At the r²SCAN level, triclinic Zn2HgCd3Se6 (P1, No. 1) shows a formation energy of -0.7 eV/atom.
At the TASK level, cotunnite-type CaH2 (Pnma) shows a calculated band gap of 4.6 eV.
At the AM05 level, monoclinic Ga2AlP2Sb (Cm, No. 8) (-2% isotropic strain within the (100) plane) shows an energy relative to the unstrained cell of 8.906 meV/atom and a mean in-plane stress, positive in tension of -3.152 GPa.
At the PBEsol level, trigonal La2CF2 (P-3m1, No. 164) (remark: without LO-TO splitting) shows a highest zone-center phonon of 466 cm-1.
According to r²SCAN+D3(BJ), rhombohedral ZnCaAsI (R-3m, No. 166) has a calculated band gap of 1.1 eV.
At the PBEsol level, YPtAuAg (F222) shows a lattice constant a of 5.848 Å, a lattice constant b of 5.853 Å, a lattice constant c of 8.473 Å, a density of 13.48 g/cm³, a mean distance to the nearest neighbour of 2.924 Å and a mean distance from Pt to its 12 nearest neighbours of 2.949 Å.
According to ωB97X, orthorhombic Ga2BP3 (Imm2, No. 44) has a calculated smallest direct gap of 6.762 eV.
At the SCAN0 level, orthorhombic Ca3SiO (Imma, No. 74) shows a calculated band gap of 1.3 eV. As measured, Ca3SiO (Imma) has a band gap of 0.87 eV (powder, diffuse reflectance).
At the PBEsol level, monoclinic Ti2HfO6 (Cm, No. 8) shows a volume of 12 Å³/atom.
At the r²SCAN level, cubic NiGe2 (Fm-3m, No. 225) shows a highest zone-centre vibration of the computed cell of 236.9 cm⁻¹.
According to HSE06, rhombohedral ZrGe3Si2N8 (R-3m, No. 166) has a calculated smallest direct gap of 2.541 eV.
According to HSE12s, trigonal Bi2Zn2Sr (P-3m1, No. 164) has a density of states within about 0.2 eV of the Fermi level of 0.038 states/eV per atom, a shear modulus (Hill average) of 15.91 GPa, a Young's modulus (Hill average) of 42.10 GPa, a Poisson's ratio (Hill average) of 0.323, a longitudinal speed of sound in a polycrystal of 2.918 km/s and a transverse speed of sound in a polycrystal of 1.492 km/s.
According to HSE06+D3(BJ), trigonal Zr2HfS2Se4 (P3m1, No. 156) has a calculated smallest direct gap of 1.622 eV.
At the r²SCAN level, tetragonal Co2Ni2GePb (P4mm, No. 99) shows a magnetic moment of 0.3 μB/atom.
According to HSE06, trigonal ZrTiC (P3m1, No. 156) (remark: without LO-TO splitting) has a highest zone-center phonon of 595 cm-1.
At the r²SCAN level, rhombohedral SnSrF6 (R-3, No. 148) shows a formation energy of -3.3 eV/atom.
According to SevenNet-0 (machine-learned potential), Ti2NiB2 (P4/mbm) has an elastic constant C44 of 152.6 GPa, a Poisson's ratio (Hill average) of 0.323, a longitudinal speed of sound in a polycrystal of 7.999 km/s, a transverse speed of sound in a polycrystal of 4.091 km/s and an elastic Debye temperature of 624.3 K.
According to PBEsol, orthorhombic BaO2 (Immm, No. 71) has a volume of 18 Å³/atom. When BaO2 (I4/mmm) is measured, the volume is 16.52 Å³/atom (diffraction).
At the r²SCAN level, tetragonal Zn2SnCdTe4 (I-4, No. 82) shows a volume of 34 Å³/atom.
According to r²SCAN+D3(BJ)-ATM, monoclinic NbLaBa2O6 (C2/m, No. 12) has a formation energy of -3.3 eV/atom.
At the PBEsol level, orthorhombic Ti2Si3 (Fdd2, No. 43) shows a bulk modulus of 149 GPa.
At the HSEsol+SOC level, tetragonal ZnMgTe2 (I-42d, No. 122) (-0.5% isotropic strain within the (110) plane) shows a volume of 30 Å³/atom.
According to r²SCAN+D4, monoclinic GaIn2Ag3O6 (C2/m, No. 12) (remark: doubtful) has a static dielectric constant of 9.
According to HSEsol, KLaHgBr6 (P312) (at 1 GPa) has a calculated smallest direct gap of 3.401 eV.
According to EAM (force field), W3Ti (Pm-3n) has a volume of 17 Å³/atom.
At the PBEsol level, RbKSe6At2 (R3) shows a lowest optical phonon at the zone centre (negative if imaginary) of 12.90 cm⁻¹.
At the r²SCAN+rVV10 level, trigonal PbGaIO6 (P312, No. 149) shows a formation energy of -1.2 eV/atom.
At the optB88-vdW level, tetragonal ZrScN2 (P4/mmm, No. 123) (uniaxial strain ∥ [110]: -1.5%) shows a lowest optical phonon at the zone centre (negative if imaginary) of 235.2 cm⁻¹.
At the HSE06 level, rhombohedral FeFrF6 (R-3, No. 148) (cell parameters taken from FrOsF6) shows a lowest optical phonon at the zone centre (negative if imaginary) of 30.76 cm⁻¹.
According to r²SCAN, rhombohedral SnCu2Ca (R-3m, No. 166) has a lowest optical phonon at the zone centre (negative if imaginary) of 41.04 cm⁻¹, a resistivity from phonons at 300 K (in the basal plane) of 15.65 μΩ cm, a resistivity from phonons at 300 K (along c) of 63.07 μΩ cm, an electron-phonon coupling constant λ of 0.386 and an electrons' mean free path at 300 K of 9.925 nm.
At the PBE0-1/3 level, rhombohedral LiScSTe (R-3m, No. 166) shows a calculated smallest direct gap of 3.823 eV.
According to HSE06, triclinic ZnAgPd2 (P-1, No. 2) has a volume of 15 Å³/atom.